Computed values

CaSrPI in R3m was studied in r²SCAN, where its CBM effective mass equals 0.46 m_e.
CdO in R3m (under uniaxial strain of -2% in the [0001] direction) was studied in PBEsol, where its energy relative to the unstrained structure equals 1.002 meV per atom and its uniaxial normal stress (compression negative) equals -1.024 GPa.
Within HSE06, Sn₄NiCo₂ in R3̄m (using the Co₂AgSn₄ cell parameters) is found to have a density of electronic states g(E) within roughly 0.2 eV on either side of the Fermi level of 0.469 states/eV per atom.
Within HSE06, MgZn5CdSe7 in Cm is found to have a computed VBM–CBM gap of 2.28 eV.
Hf₅CN₄ in I4/m (6 GPa) was studied in PBEsol, where its volume per atom equals 11.3 Å^3/atom.
Rh₂RuCuTa₈ in I4/mmm (using the Zr₈CuRuRh₂ cell parameters) was studied in r²SCAN, where its average nearest-neighbor distance equals 2.890 angstrom and its mean Ta-site bond distance (CN = 14) equals 3.127 angstrom.
Within optPBE-vdW, TiTa₃N₂ in P3m1 is found to have a volume per atom of 13.4 Å^3/atom.
CsSrH2F in P4/mmm (+1% biaxial strain in the (001) plane) was studied in HSE06+BSE, where its BSE refractive index at 589 nm equals 1.931.
Within OFR2, Zr6PtSb2 in P-62m is found to have a density of electronic states g(E) within roughly 0.4 eV on either side of the Fermi level of 0.711 states/eV per atom.
Within r²SCAN+D3(BJ)+SOC, Na₆K₃As₂P in Immm (ε_biax = +1.5% in the (010) plane) is found to have a computed VBM–CBM gap of 1.13 eV.
Within SCAN, Ag₄NaBr₅ in I4/mmm is found to have a computed VBM–CBM gap of 1.35 eV.
Within r²SCAN+D3(BJ), 4H-SnS2 in P63mc (at 1.5 GPa) is found to have a cell parameter a of 3.639 angstrom, a c lattice constant of 11.50 angstrom, a density ρ of 4.605 g/cm³, an average nearest-neighbor distance of 2.559 angstrom, a min. Sn–1NN distance of 2.558 angstrom and a distance from Sn to its farthest first-shell neighbor of 2.560 angstrom. Measurements on SnS2 (4-layer polytype, P63mc) at ambient pressure find a = 3.647, c = 11.811 Å. Measurements on SnS2 (α) at ambient pressure find a density of 4.5 g/cm³.
Within r²SCAN+SOC, Ba4Mg4CuAg3 in I4mm (remark: doubtful: it includes the strain energy of another functional's geometry) is found to have an enthalpy of formation of -0.14 eV per atom.
Within HSE06, WSiC2 in Pmc21 is found to have a density of electronic states g(E) within roughly 0.2 eV on either side of the Fermi level of 0.221 states/eV per atom.
Within r²SCAN, ScInB₂N₄ in I4̄2m is found to have a volume per atom of 9.7 Å^3/atom.
Within MACE-MPA-0+D3(BJ) (machine-learned potential), Te₂Se in R3m (ε_biax = -1% in the (0001) plane) is found to have a volume per atom of 29.0 Å^3/atom.
Within mTASK, NaRb₂TeH in P4/mmm is found to have a reciprocal of the direction-averaged inverse hole effective mass of 0.924 m_e.
Within HSE12s, Ga4CN2O in I-42m (on the lattice of Al4CN2O) is found to have a computed Eg (direct) of 3.668 eV.
Within PET-OMAD-S (machine-learned potential), PdHfSi in Pnma is found to have an isotropic shear modulus μ (Hill approximation) of 90.00 GPa, a Young's modulus (Voigt–Reuss–Hill average) of 228.5 GPa, a Poisson's ratio (Hill) of 0.270, a polycrystalline P-wave velocity of 5.096 km/s, a polycrystalline shear wave velocity of 2.862 km/s and a θD from elastic constants of 378.1 K.
Within r²SCAN-L, ZrAgCu4 in F-43m (remark: doubtful: it includes the strain energy of another functional's geometry) is found to have an enthalpy of formation of -0.14 eV per atom.
Within revTPSS, Hf₂CS MAX phase is found to have a volume per atom of 14.6 Å^3/atom.
Within MACE-MPA-0 (machine-learned potential), ZrHf₃CN₃ in P4/mmm is found to have an enthalpy of formation of -1.63 eV per atom.
Within PET-OMAD-S (machine-learned potential), MoZrSi in Fmmm is found to have an isotropic shear modulus μ (Hill approximation) of 93.81 GPa, a Young's modulus (Voigt–Reuss–Hill average) of 236.8 GPa, a Poisson's ratio (Hill) of 0.262, a polycrystalline P-wave velocity of 6.269 km/s, a polycrystalline shear wave velocity of 3.559 km/s and a θD from elastic constants of 466.7 K.
HgPtS₂ in P3m1 was studied in PBEsol, where its lowest q = 0 optical phonon frequency ν_opt (minus sign if imaginary) equals 18.72 cm⁻¹.